GGA-PBE gives Ba2Pd4P2SbAs (space group I4mm) (remark: doubtful) a density of states within about 0.4 eV of the Fermi level of 0.389 states/eV per atom.

rev-vdW-DF2 gives monoclinic Pt₂SSeTe₂ (space group Pm) a density of states within about 0.4 eV of the Fermi level of 0.340 states/eV per atom.

GGA-PBEsol gives a Zn<sub>Pt</sub> center in L12 NiPt<sub>3</sub> (8.33% Zn doping) a density of states within about 0.4 eV of the Fermi level of 1.382 states/eV per atom, a spin polarisation near the Fermi level of -25.18 % and a largest spin moment on one atom of 0.616 μB.

GGA-PBEsol gives bcc Ba a density of states within about 0.4 eV of the Fermi level of 1.392 states/eV per atom.

r²SCAN predicts that hexagonal TaMoS<sub>4</sub> (space group P-6m2) has a density of states within about 0.4 eV of the Fermi level of 0.320 states/eV per atom.

DFT-LDA predicts that orthorhombic Cu<sub>2</sub>MnSnS<sub>4</sub> (space group Fmm2) has a density of states within about 0.4 eV of the Fermi level of 0.276 states/eV per atom, a spin polarisation near the Fermi level of 19.26 % and a largest spin moment on one atom of 3.736 μB. Experimentally, Cu2MnSnS4 (I-42m) has an ordered moment of 4.28 μB (single crystal, for Mn, 2 K, single-crystal neutron diffraction).

GGA-PBEsol predicts that vanadium incorporated on the tungsten sublattice in tetragonal WReO<sub>6</sub> (space group P4/mmm) (1 out of 4) (remark: doubtful) has a density of states within about 0.4 eV of the Fermi level of 0.156 states/eV per atom.

GGA-PBEsol gives a neutral H<sub>i</sub> center in tetragonal TiMoPd<sub>2</sub>Si<sub>4</sub> (space group P4/mmm) (periodic cell with 32 atoms) a density of states within about 0.4 eV of the Fermi level of 0.466 states/eV per atom.